First-principles data

ordered Ga0.625Al0.375As (P-4); HSEsol; average volume per atom: 22.4 Å^3/atom
HgS (mercury sulfide) (P3_121); HSE06; average volume per atom: 27.3 Å^3/atom [experimental value: volume = 23.55 Å³/atom (diffraction)]
AsCdIn3Se4 (R3m); HSEsol; average volume per atom: 30.3 Å^3/atom
BaCaO4Ti (P2_1/c); r2SCAN; average volume per atom: 16.1 Å^3/atom
Ca2O8Sb2Zn (C2/m); r2SCAN+rVV10; average volume per atom: 13.2 Å^3/atom
Cu3Pd2 (I4/mmm); r2SCAN; average volume per atom: 12.9 Å^3/atom
NaLiMg(O2)2 (Imma); r2SCANh; average volume per atom: 10.5 Å^3/atom
Pb2FeRuO6 (R3); HSE06; average volume per atom: 12.4 Å^3/atom
NiSiV2 (P4_2/mmc); r2SCAN; average volume per atom: 12.1 Å^3/atom
HgSe4W2 (P-3m1); r2SCAN+rVV10; average volume per atom: 21.8 Å^3/atom
GaInLi2P4Zn2 (Pmm2); r2SCAN; average volume per atom: 18.5 Å^3/atom
zinc-blende gallium phosphide (F-43m); HSE06; average volume per atom: 20.4 Å^3/atom [experimental value: volume = 20.24 Å³/atom (diffraction)]
CaB2O4 (P21/c); r2SCAN; average volume per atom: 9.0 Å^3/atom [experimental value: CaB2O4 (Pccn): volume = 10.35 Å³/atom (diffraction)]
MgSb2Se4 (Pnma); r2SCAN; average volume per atom: 26.9 Å^3/atom
Ga3Li (P4_2/mnm); PBEsol; average volume per atom: 17.1 Å^3/atom
KI (potassium iodide) (P6_3/mmc); r2SCAN+rVV10; average volume per atom: 53.8 Å^3/atom [experimental value: KI (Fm-3m): volume = 44.09 Å³/atom (diffraction)]
CuTeBrCl4 (C2); r2SCAN+U+rVV10; average volume per atom: 25.9 Å^3/atom
C2NbTi2 (C2/c); r2SCAN; average volume per atom: 12.5 Å^3/atom
Au3GdO6 (I4_1/a); HSE06; average volume per atom: 13.9 Å^3/atom
Ti4Be5Si3 (P2/m); r2SCAN; average volume per atom: 11.7 Å^3/atom
La5O12Sn2 (C2/m); r2SCAN; average volume per atom: 15.9 Å^3/atom
Ba3O6RuTi (R-3c); PBEsol; average volume per atom: 14.4 Å^3/atom
Nb4Ni28Ta5 (P2_1/m); r2SCAN; average volume per atom: 12.0 Å^3/atom
Bi2CSr6 (Fm-3m); r2SCAN; average volume per atom: 35.3 Å^3/atom